First-principles data

r2SCAN predicts that Er₅Si₃ (P6₃/mcm) has a ΔE_f of -0.79 eV/atom.
r2SCAN predicts that the (1 1 -2) surface plane of Cu₂MgSiSeS₃ (Cm) has a surface formation energy of 0.59 J m-2.
r2SCAN gives Hᵢ in HfTaN (P4/nmm) an E_bind (single H interstitial) of 0.09 eV, an excess volume of the cell with one added H atom over the pristine cell of 1.6 Å^3 and a total magnetic moment of the cell with one extra H atom relative to the pristine cell of 0.00 Bohr magnetons.
PBEsol predicts that Zr₃GaC₂ (P6₃/mmc) has a volume of 15.3 A^3/atom.
an optimally tuned hybrid (PBE-based, with a spin-orbit correction) gives Ca3GaN3 (P63/m) a computed difference between the minimum direct gap and the fundamental gap with the optimally tuned hybrid functional of 0.26 eV.
r2SCAN predicts that Er₂InTe (Cmcm) has a volume of 27.6 A^3/atom.
r²SCAN+U predicts that Ba₃Ti₃O₈ (P-1) has a ΔE_f of -3.24 eV/atom.
r2SCAN predicts that the (111) surface of CaPd6Bi (P4/mmm) has a WF of 4.03 eV.
r2SCAN predicts that Pr₃Ni₄Ge₄ (Immm) has a calculated density of 7.61 g/cm³, a signed distance to the hull of all other phases (positive above) of -3 meV per atom and an electronic density of states at the Fermi level N(E_F) of 0.71 per eV per atom.
HSE06 predicts that Cs₄AuCl₃ (Cmmm) has a computed bandgap of 3.98 eV.
PBEsol gives D022-TiGa3 (I4/mmm) a volume of 15.2 A^3/atom. Experimentally, it has a volume of 15.67 Å³/atom (diffraction).
r²SCAN+rVV10 predicts that tristrontium aluminate (Sr₃Al₂O₆) (P2₁/c) has a modulus of elasticity in shear of 36 GPa and a Young modulus of 92 GPa.
r2SCAN predicts that Pt5Zn6 (Immm) has a modulus of elasticity in shear of 42 GPa and a Young modulus of 116 GPa.
the study of a defect (r²SCAN+rVV10, against HSE06's band edges) gives Oᵢ in In₇AlAs₈ (F-43m) a defect formation energy E_f (E_F at midgap, most favorable chemical potentials) of 2.76 eV and a midgap interstitial formation energy E_form relative to the elemental phase of -2.04 eV.
HSE06 gives NaHgI₃ (C2/c) a computed E_g^dir of 2.52 eV.
r2SCAN predicts that Cu₂ZnSiTe₂S₂ (C2) has an incompressibility of 65 GPa.
derived from HSE06, and from the study of doping limits (r²SCAN+rVV10, against HSE06's band edges) gives Ge₂TeSe (Pm) a width of the Fermi-level window between the doping limits of 0.50 eV.
r2SCAN predicts that NbGeAs (P4/nmm) has a ΔE_f of -0.51 eV/atom.
r²SCAN+rVV10 gives the (0001) surface plane of Sb₂TeS₂ (R3m) a surface formation energy of 0.20 J m-2.
r²SCANh gives Sr₂CrWO₆ (C2/m) a calculated density of 7.05 g/cm³ and a signed distance to the hull of all other phases (positive above) of 34 meV per atom.
r²SCAN+rVV10 predicts that Ba₄Zr₃TiO₁₂ (Im-3m) has a volume of 14.2 A^3/atom.
r2SCAN predicts that zinc-blende CoO (F-43m) has a largest atomic magnetic moment of 2.28 Bohr magnetons, a μ_0M of 0.00 T and an energetic preference for ferromagnetism over the lowest-lying alternative ordering of -140 meV per magnetic atom. As measured, CoO (NaCl type) has an ordered moment of 3.8 μB (for Co, low temperature, type 2 structure, moment 11.5 deg from [001], neutron diffraction).
r2SCAN predicts that HoRh₂Ge₂ (I4/mmm) has a volume of 17.2 A^3/atom.
r2SCAN predicts that NaTaS₂ (P6₃/mmc) has an E_b (hydrogenic donor) of 59.0 meV, an a_B* of a hydrogen-like donor of 10.7 Å and a static dielectric constant for point-charge screening of 11.3.
HSE06+D3 predicts that Tl₂CdGeTe₄ (I-42m) has a ΔE_f of -0.31 eV/atom.
r2SCAN gives Ca₃LaO₄ (C2/m) a calculated density of 4.56 g/cm³, a signed distance to the hull of all other phases (positive above) of 91 meV per atom, an E_coh per atom of 5.78 eV/atom and an electronic density of states at the Fermi level N(E_F) of 0.21 per eV per atom.
r²SCAN+rVV10 gives SrCu (Pm-3m) a net spin moment of 0.00 μB per atom.
r2SCAN predicts that Zr3C2 (Fddd) has a computed bandgap of 0.00 eV.
r²SCAN+rVV10 gives Ta₃Sb (Pm-3n) a volume of 18.1 A^3/atom. As measured, Ta3Sb (Pm-3n) has a volume of 18.24 Å³/atom (diffraction).
HSE06 gives CaCu₂O₄ (I4₁/a) a computed bandgap of 2.31 eV.
HSE06 gives La₃BiO₆ (P2₁/m) a computed E_g^dir of 4.22 eV.
r²SCAN+rVV10 predicts that BaMo₃Te₃ (P6₃/m) has a ΔE_f of -0.73 eV/atom.